DFT results

- baddeleyite-type titania (space group P2₁/c, #14), sheared by +4.5% between the [001] and [010] axes: SCAN calculated lowest direct band-gap energy E_dir 2.751 eV [measured: unstrained TiO2 (anatase, I41/amd): smallest direct gap 3.5 eV]
- tetragonal BaAl₂HfO₆ (space group P4/mmm, #123): revTPSS calculated lowest direct band-gap energy E_dir 2.551 eV
- BaCaW2O8 (space group I-4), -0.5% biaxial strain in the (001) plane: PBEsol calculated lowest direct band-gap energy E_dir 4.277 eV
- alpha-PbO2-type stannic oxide (space group Pbcn, #60), +2% (010) biaxial strain, out-of-plane dimension fixed: HSE06@PBE calculated lowest direct band-gap energy E_dir 2.511 eV [measured: SnO2 (Pbcn): band gap 3.74 eV (film, optical transmission)]
- ordered GaTe₀.₅Se₀.₅, atomically thin sheet: HSE06 calculated lowest direct band-gap energy E_dir 1.986 eV
- matlockite-type SrFBr (space group P4/nmm), +1.8% shear strain between [001] and [110]: LDA calculated lowest direct band-gap energy E_dir 5.219 eV
- tetragonal PbAl₂HfO₆ (space group P4/mmm, #123): HSE06@PBE calculated lowest direct band-gap energy E_dir 4.119 eV
- orthorhombic Zr₃GeO₈ (space group Cmmm, #65), at the lattice parameters of Sn₃GeO₈: HSE06@PBE calculated lowest direct band-gap energy E_dir 4.210 eV
- paraelectric LN, at 4 GPa: PBEsol calculated lowest direct band-gap energy E_dir 2.688 eV [measured: LiNbO3 (R3c) at ambient pressure: smallest direct gap 3.9 eV (single crystal, 298 K, direct transition)]
- trigonal In₅AlN₆ (space group P31m, #157): HSE06 calculated lowest direct band-gap energy E_dir 1.289 eV
- Janus SnSSe (space group P3m1): GW (G0W0@PBE) calculated lowest direct band-gap energy E_dir 1.846 eV
- tetragonal ZnPb₂O₃ (space group P4/nmm, #129), at the lattice parameters of ZnSn₂O₃: vdW-DF2 calculated lowest direct band-gap energy E_dir 0.809 eV